With DFT (PBE), we obtain for neutral V_Al (next to 2 As and 2 P) in monoclinic ordered Ga0.2Al0.8P0.6As0.4 (Cm) (30-atom supercell) (remark: doubtful: the moment doesn't fit the electron count, so bands are partly filled on this k-mesh) a calculated largest eigenvalue gap in the neighborhood of the Fermi level of 1.097 eV and a calculated HOMO-LUMO energy gap ΔEHL of 0.000 eV.
With hybrid DFT (HSE06), we obtain for tetragonal lithium indate (P4/nmm) (with +1.5% equibiaxial strain parallel to (001) in the ordered crystal's frame) a calculated largest eigenvalue gap in the neighborhood of the Fermi level of 2.627 eV and a calculated HOMO-LUMO energy gap ΔEHL of 2.627 eV. Experiment gives unstrained LiInO2 (tetragonal, I41/amd) a band gap of 4.0 eV (powder, UV-vis diffuse reflectance).
With HSE06@PBE, we obtain for In_Ga (site 1 of 3) in orthorhombic Ga5Al2Sb7 (Imm2) (on 1 of 10 sublattice sites) a calculated largest eigenvalue gap in the neighborhood of the Fermi level of 0.903 eV and a calculated HOMO-LUMO energy gap ΔEHL of 0.903 eV.
Calculations on B_Si (site 2 of 2) in α-trisilicon tetranitride (P31c) (on 1 of 12 sublattice sites) with r2SCANh yield a calculated largest eigenvalue gap in the neighborhood of the Fermi level of 5.322 eV and a calculated HOMO-LUMO energy gap ΔEHL of 0.000 eV. As measured, undoped Si3N4 (P31c) has an optical gap of 5.6 eV (powder, diffuse reflectance edge).
With HSE06+D3(BJ)-ATM, we obtain for AlN (F-43m) a calculated largest eigenvalue gap in the neighborhood of the Fermi level of 4.552 eV and a calculated HOMO-LUMO energy gap ΔEHL of 4.552 eV. When it is measured, the band gap is 5.34 eV (zincblende).
Calculations on C_P in cubic Al4P3N (P-43m) (on 1 of 12 sublattice sites) with DFT-LDA yield a calculated largest eigenvalue gap in the neighborhood of the Fermi level of 0.394 eV and a calculated HOMO-LUMO energy gap ΔEHL of 0.000 eV.
Calculations on neutral Bi_i in monoclinic Ag3In2BiO6 (C2/m) (36-atom supercell) with PBE+D3 yield a calculated largest eigenvalue gap in the neighborhood of the Fermi level of 0.936 eV and a calculated HOMO-LUMO energy gap ΔEHL of 0.000 eV.
Calculations on Al_Pb in rhombohedral SnPbSTe (R3m) (on 1 of 7 sublattice sites) with DFT (r2SCAN) yield a calculated largest eigenvalue gap in the neighborhood of the Fermi level of 0.832 eV and a calculated HOMO-LUMO energy gap ΔEHL of 0.000 eV.
Calculations on Te_Se in trigonal Mg3S2Se (P-3m1) (on 1 of 4 sublattice sites) with hybrid DFT (HSE06) yield a calculated largest eigenvalue gap in the neighborhood of the Fermi level of 2.314 eV and a calculated HOMO-LUMO energy gap ΔEHL of 2.314 eV.
Calculations on Si_Al (site 3 of 3) in orthorhombic GaAl5P6 (C222) (Si doping level: 20%) with vdW-DF-cx yield a calculated largest eigenvalue gap in the neighborhood of the Fermi level of 1.391 eV and a calculated HOMO-LUMO energy gap ΔEHL of 0.000 eV.
Calculations on monoclinic ordered InGa0.5Al0.5O3 (Cm) with HSE06@PBE yield a calculated largest eigenvalue gap in the neighborhood of the Fermi level of 3.133 eV and a calculated HOMO-LUMO energy gap ΔEHL of 3.133 eV.
Calculations on rhombohedral MgScGaO4 (R3m) with PBE0 yield a calculated largest eigenvalue gap in the neighborhood of the Fermi level of 5.700 eV and a calculated HOMO-LUMO energy gap ΔEHL of 5.700 eV.
Calculations on N_O (site 1 of 2) in orthorhombic lithium orthozirconate (Cmcm) (N doping level: 6.25%) with DFT (PBEsol) yield a calculated largest eigenvalue gap in the neighborhood of the Fermi level of 3.083 eV and a calculated HOMO-LUMO energy gap ΔEHL of 0.735 eV.
With hybrid DFT (HSE06), we obtain for Zn substituting for B in a sheet of AlBN2 (1 in 8) a calculated largest eigenvalue gap in the neighborhood of the Fermi level of 3.680 eV, a calculated HOMO-LUMO energy gap ΔEHL of 0.767 eV, a net magnetic moment of the simulation cell (spin only) of 1 Bohr magnetons and a highest spin magnetic moment among all atomic sites of 0.269 Bohr magnetons.
Calculations on B_C (site 3 of 8) in monoclinic ordered Sn0.125Si0.875C (Cm) (on 1 of 16 sublattice sites) with DFT (r2SCAN) yield a calculated largest eigenvalue gap in the neighborhood of the Fermi level of 1.957 eV and a calculated HOMO-LUMO energy gap ΔEHL of 0.000 eV.
With PBEsol+D3(BJ), we obtain for trigonal CdBeSeTe (P3m1) a calculated largest eigenvalue gap in the neighborhood of the Fermi level of 1.103 eV and a calculated HOMO-LUMO energy gap ΔEHL of 1.103 eV.
With DFT (r2SCAN), we obtain for Bi_Ge in orthorhombic ordered Ge0.5Si0.5O2 (Cmmm) (on 1 of 4 sublattice sites) (remark: doubtful) a calculated largest eigenvalue gap in the neighborhood of the Fermi level of 1.179 eV.
With HSEsol, we obtain for neutral Sn_Si (site 3 of 4) in rhombohedral ordered Sn0.2Si0.8C (R3m) (30-atom supercell) a calculated largest eigenvalue gap in the neighborhood of the Fermi level of 1.979 eV and a calculated HOMO-LUMO energy gap ΔEHL of 1.979 eV.
Calculations on a neutral Pb-on-Ti antisite in tetragonal PbTiO3 (P4mm) (30-atom cell) with DFT (r2SCAN) yield a calculated largest eigenvalue gap in the neighborhood of the Fermi level of 2.175 eV and a calculated HOMO-LUMO energy gap ΔEHL of 2.175 eV.
Calculations on orthorhombic Cs3HF2 (Immm) with PBE0 yield a calculated largest eigenvalue gap in the neighborhood of the Fermi level of 5.117 eV and a calculated HOMO-LUMO energy gap ΔEHL of 5.117 eV.
With DFT (PBE), we obtain for trigonal Al6PAs4Sb (P3m1) a calculated largest eigenvalue gap in the neighborhood of the Fermi level of 0.534 eV and a calculated HOMO-LUMO energy gap ΔEHL of 0.534 eV.
Calculations on Ga3AlS6 (Cm) with HSE03 yield a calculated largest eigenvalue gap in the neighborhood of the Fermi level of 1.954 eV and a calculated HOMO-LUMO energy gap ΔEHL of 1.954 eV.
Calculations on Zr substituting for Ta (site 1 of 2) in LaYTa2O8 (P2) (1 in 4) with optB88-vdW yield a calculated largest eigenvalue gap in the neighborhood of the Fermi level of 4.020 eV and a calculated HOMO-LUMO energy gap ΔEHL of 0.000 eV.
Calculations on Ga_Si (site 1 of 3) in monoclinic silicon dioxide (C2) (on 1 of 8 sublattice sites) with DFT (PBE) yield a calculated largest eigenvalue gap in the neighborhood of the Fermi level of 5.115 eV and a calculated HOMO-LUMO energy gap ΔEHL of 0.090 eV. In experiments on undoped SiO2 (phase not stated), the band gap is 9.0 eV (300 K).